Calculated properties

r²SCAN+D3(BJ) run on monoclinic V₂CrS₆ (C2/m) finished: lattice parameter a = 15.03 Å, b = 3.257 Å, lattice parameter c = 6.977 Å, mass density = 3.545 g cm⁻³, mean nearest-neighbour (NN) spacing = 2.348 Å, β (conventional cell) = 108.2 deg
r2SCAN run on tetragonal NbRu₃Ge₂ (P4/mmm) finished: lattice parameter a = 3.005 Å, lattice parameter c = 9.492 Å, mass density = 10.49 g cm⁻³, mean nearest-neighbour (NN) spacing = 2.608 Å, minimum interatomic distance = 2.563 Å
r2SCAN run on hexagonal ZrIrSn (P6̄2c) finished: lattice parameter a = 7.344 Å, lattice parameter c = 7.403 Å [observed: a = 7.321, c = 7.322 Å (single crystal, single-crystal X-ray diffraction)]
r2SCAN run on tetragonal MgCuIn₄ (I4/mcm), Cd-on-Mg substitution, 1 in every 4 substituted finished: lattice parameter a = 6.929 Å, lattice parameter c = 11.12 Å, average distance from the impurity site to the 10 nearest atoms = 3.010 Å, volumetric strain based on volume per atom = 0.317 %
PBEsol run on LaY2LuO6 (R3), Al substituting for Y (site 1 of 2), 1 in 6 finished: lattice parameter a = 5.754 Å, lattice parameter c = 14.81 Å, average distance from the impurity site to the 6 nearest atoms = 2.030 Å, volumetric strain based on volume per atom = -3.219 %
r2SCAN run on cubic YScPt₂ (Fm3̄m) finished: lattice parameter a = 6.779 Å
PBEsol run on orthorhombic LaAu₂Ge₂ (Fmmm) finished: lattice parameter a = 6.272 Å, b = 6.246 Å, lattice parameter c = 10.40 Å, mass density = 11.06 g cm⁻³, mean nearest-neighbour (NN) spacing = 2.696 Å, mean bond length at the La site for 16-fold coordination = 3.388 Å
r2SCAN run on monoclinic Ca₂HfPbO₆ (P2₁/c), Cl-on-O substitution (site 1 of 3), 1 in every 24 substituted finished: lattice parameter a = 5.681 Å, b = 5.912 Å, lattice parameter c = 9.895 Å, average distance from the impurity site to the 3 nearest atoms = 2.558 Å, volumetric strain based on volume per atom = 3.847 %